First-principles data

When the (0 0 1) surface plane of Mn3Si (trimanganese silicide) (Pmmn, no. 59) (8.5 Å film) is calculated with DFT-PBEsol (remark: doubtful), the calculated bandgap energy is 0.00 eV. In the lab, bulk Mn3Si (Fm-3m) shows a band gap of 0 eV (a metal, no gap). When ordered Mg0.5Cd0.25Hg0.25Se(11-20) surface (P3m1, no. 156) (10.7 Å film) is calculated with MACE-MPA-0 (machine-learned potential), the surface energy γ is 0.28 J/m². When Zr substituting for Nb in NbMoRuC (P-6m2) (1 in 8) is calculated with PET-MAD-S 1.6 (machine-learned potential), the substitution energy E_sub is -0.21 eV. When TaMo3Se8 (Pm, no. 6) is calculated with DFT-HSE06 (remark: doubtful: it includes the strain energy of another functional's geometry), the E_form is -0.78 eV per atom.